tetragonal MgCo<sub>2</sub>Al<sub>3</sub> (No. 123) / r²SCAN / density of states within about 0.2 eV of the Fermi level 0.439 states/eV per atom / Drude plasma energy (mean over directions) 4.798 eV / Drude plasma energy (in the basal plane) 4.381 eV / Drude plasma energy (along c) 5.538 eV / resistivity times mean free path, ρλ (mean over directions) 12.56 10⁻¹⁶ Ω m² / resistivity times mean free path, ρλ (in the basal plane) 14.51 10⁻¹⁶ Ω m²
cubic Cs<sub>2</sub>LiScCl<sub>6</sub> (No. 225), at 1 GPa / HSE12s / volume 26 Å³/atom; vs lab value: Cs2LiScCl6 (R-3m) at ambient pressure: volume 27.66 Å³/atom (diffraction)
monoclinic ScTeBr (No. 12) / HSE06+D3(BJ) / calculated band gap 1.8 eV
tetragonal LaTi<sub>2</sub>Ga<sub>4</sub> (No. 139) / r²SCAN / lattice constant a 6.902 Å / lattice constant c 5.473 Å / density 6.542 g/cm³ / mean distance to the nearest neighbour 2.743 Å
CaCu4As2 (R-3m) / HSE06 (remark: without LO-TO splitting) / top optical phonon 205 cm-1
Sr2RuN2 (I4/mmm) / SCAN+rVV10 / energy of formation -0.7 eV/atom
orthorhombic CdZn<sub>2</sub>Te<sub>3</sub> (No. 36) / r²SCAN+rVV10 / volume 30 Å³/atom
Ti4RuPtSi4 (C2/m) / GGA-PBEsol / density of states within about 0.4 eV of the Fermi level 0.723 states/eV per atom / shear modulus (Hill average) 93.96 GPa / Young's modulus (Hill average) 240.4 GPa / highest zone-centre vibration of the computed cell 514.4 cm⁻¹ / energy of mixing from Ti2RuSi2 and Ti2PtSi2 in the Immm structure 3.772 meV/atom / Poisson's ratio (Hill average) 0.279